Calculated properties

PET-OMAD-S (machine-learned potential) predicts that AgGaSeTe(010) (Cc) (slab thickness = 8.6 Å) has a surface energy of 0.29 J/m^2.
HSE06@PBE gives a sheet of β-GaSe (P63/mmc) (3 layers) a theoretical band gap of 2.00 eV. Experiment gives GaSe (P63/mmc) a band gap of 3.5 eV (film, doped, 1 layer, 77 K, scanning tunnelling spectroscopy).
PET-OMat-S (machine-learned potential) predicts that neutral antisite titanium on the molybdenum sublattice in TiMoC2 (R-3m) (28-atom cell, chemical potentials of the pure elements) has a formation enthalpy of -1.89 eV.
DFT (r2SCAN) predicts that PdNi5(100) (C2/m) (slab thickness = 7.5 Å) has a density of states N(E) averaged over approximately EF ± 0.2 eV of 1.015 states/eV per atom, a spin polarisation of the electronic states near the Fermi level of -71.62 % and a largest local magnetic moment (spin contribution) of 0.974 μ_B.
DFT-PBEsol predicts that PdNi(001) (C2/m) (slab thickness = 8.6 Å) has a surface energy of 2.08 J/m^2.
PBEsol+D3(BJ) predicts that ordered Cd0.4Zn0.6S(11-20) (R3m) (slab thickness = 3.9 Å) has a conduction band minimum below the vacuum level of 3.41 eV.
DFT (LDA) predicts that the (11-20) surface of MoSiC2 (P3m1) (7.7 Å film) has a density of states N(E) averaged over approximately EF ± 0.2 eV of 0.520 states/eV per atom.
PBEsol+U predicts that ordered Zn3Mo0.5W0.5N4 (Pm) has a reciprocal of the direction-averaged inverse hole effective mass of 1.435 mₑ.
DFT-PBEsol gives MoRu (P-6m2) a theoretical band gap of 0.00 eV. Measurements on Mo0.5Ru0.5 (alloy) find a band gap of 0 eV (a metal, no gap).
revPBE+D3(BJ) predicts that rock-salt lithium bromide(001) (Fm-3m) (slab thickness = 10.8 Å) has a theoretical direct band gap of 5.341 eV. When bulk LiBr (NaCl structure, Fm-3m) is measured, the band gap is 7.95 eV.
DFT-PBE predicts that ordered Al0.5In1.5BPAs2 (C2) has a ΔHf of 0.01 eV atom⁻¹.
DFT (r2SCAN) gives KInTe2 (I4/mcm) an average volume per atom of 35.2 Å3/atom. In the lab, it shows a volume of 33.78 Å³/atom (296 K, diffraction).
PET-MAD-S 1.6 (machine-learned potential) gives neutral antisite magnesium on the platinum sublattice in LiMg2Pt (R-3m) ((111) biaxial strain ε = +2%, 32-atom cell, relative to the pure elements) a formation enthalpy of 2.94 eV.
DFT (LDA) gives 3C-gallium monophosphide(110) (slab thickness = 11.7 Å) a conduction band minimum below the vacuum level of 4.42 eV. In the lab, it shows an electron affinity of 3.74 eV ((110) face, photoemission ionisation energy less the band gap).
hybrid DFT (HSE06) gives ordered In0.75Ga0.25N(11-20) (R3m) (slab thickness = 6.9 Å) a theoretical direct band gap of 1.620 eV.
HSE06@PBE gives a neutral indium monovacancy in ordered In0.25Ga0.25Al0.5N (P-42m) (32-atom simulation cell) (remark: doubtful) a theoretical largest energy gap near the Fermi level of 1.012 eV.
DFT-PBEsol gives ordered Ga0.25Al0.75P0.25Sb0.75(010) (Cm) (slab thickness = 10.6 Å) a conduction band minimum below the vacuum level of 4.44 eV.
DFT-PBE gives a neutral cadmium monovacancy in ordered Cd0.5Zn0.5GeO3 (R3) (40-atom cell, chemical potentials of the pure elements) a formation enthalpy of 5.13 eV.
AM05 predicts that hexagonal cadmium(II) telluride(10-10) (slab thickness = 16.2 Å) has a conduction band minimum below the vacuum level of 4.12 eV. Experimentally, CdTe (zinc blende, F-43m) has an electron affinity of 4.3 eV.
PBE+D3(BJ) predicts that Cu2H (C2/m) has a density of states N(E) averaged over approximately EF ± 0.4 eV of 0.165 states/eV per atom.
DFT-PBE predicts that the (10-10) surface of MgCd2Zn3O6 (P31m) (5.1 Å film) has a conduction band minimum below the vacuum level of 4.33 eV.
DFT-PBEsol gives ordered Hf0.5Ti0.5Ge (Amm2) a lattice parameter a of 7.467 angstrom, a b-axis lattice constant of 3.800 angstrom, a cell parameter along the c axis of 4.781 angstrom, a theoretical density of 9.096 g cm⁻³, a mean nearest-neighbor separation of 2.635 angstrom and a minimum atomic pair distance r_min of 2.602 angstrom.
SevenNet-0 (machine-learned potential) gives GeSiN2O(010) (Cc) (slab thickness = 11.4 Å) a surface energy of 1.76 J/m^2.
DFT-PBE gives the (001) surface of ScAg2 (I4/mmm) (13.5 Å film) a surface energy of 1.29 J/m^2.